{"compound": "Au2 Sn1 Y2", "space_group": "P4_2/mnm", "method": "r2SCAN meta-GGA", "E_f [eV/atom]": -0.92}
{"compound": "Ba1 S2 Zn1", "space_group": "Pnma", "method": "DFT (PBE)", "magnetization M [μ_B/atom]": 0.00}
{"compound": "K2 Pt1 S2", "space_group": "Immm", "method": "r2SCAN+rVV10", "energy release (−ΔE) on reactive uptake of O2 [eV per molecule]": 5.07, "gravimetric O2 uptake in the first step [%]": 19.0}
{"compound": "UON", "space_group": "F-43m", "method": "DFT (PBEsol)", "magnetization M [μ_B/atom]": 0.33}
{"compound": "Ba2 Cr1 O6 Ru1", "space_group": "P6_3mc", "method": "PBE+U", "largest atom-resolved magnetic moment [μB]": 2.26, "magnetization [T]": 0.00, "energy by which FM order is favored over the best competing order [meV per magnetic atom]": -271}
{"compound": "V2O3", "space_group": "Pbcn", "experiment": "V2O3 (R-3c): volume 9.88 Å³/atom (diffraction)", "method": "r2SCAN+U", "volume [Å³ per atom]": 9.8}
{"compound": "Br1 Ga3 I2 Te3", "space_group": "P31m", "method": "r2SCAN+rVV10", "E_f [eV/atom]": -0.53}
{"compound": "Ca3 Fe1 O4", "space_group": "R-3m", "system": "transition: Curie", "method": "r2SCAN+U fit to orders", "Curie-Weiss temperature from energy mapping [K]": 89, "spin-wave bandwidth from exchange constants fitted to magnetic orderings [meV]": 17}
{"compound": "Co1 Fe1", "space_group": "P4/nmm", "experiment": "Co1 Fe1 (ordered CsCl type, Pm-3m): ordered moment 3.05 μB (for Fe, approximate); Co1 Fe1 (phase not stated): saturation magnetisation 2.4 T (approximate value, 50% Co)", "method": "r2SCAN meta-GGA", "largest atom-resolved magnetic moment [μB]": 3.06, "magnetization [T]": 2.41, "unsigned degree of spin polarisation at EF [%]": 22, "energy by which FM order is favored over the best competing order [meV per magnetic atom]": 53}
{"compound": "B1 Nb1 Rh3(100)", "space_group": "Pm-3m", "method": "r2SCAN meta-GGA", "workfunction [eV]": 3.85}
{"compound": "strontium diselenite", "space_group": "P-1", "method": "r2SCAN+rVV10", "compression modulus [GPa]": 38}
{"compound": "Ni1 Se5 Ta2", "space_group": "C2/c", "method": "r2SCAN+rVV10", "ρ_calc [g/cm^3]": 7.64, "decomposition energy ΔEd (compound minus competing phases) [meV per atom]": -26, "cohesive energy [eV/atom]": 5.22, "electronic density of states at the Fermi level N(EF) [per eV per atom]": 0.07}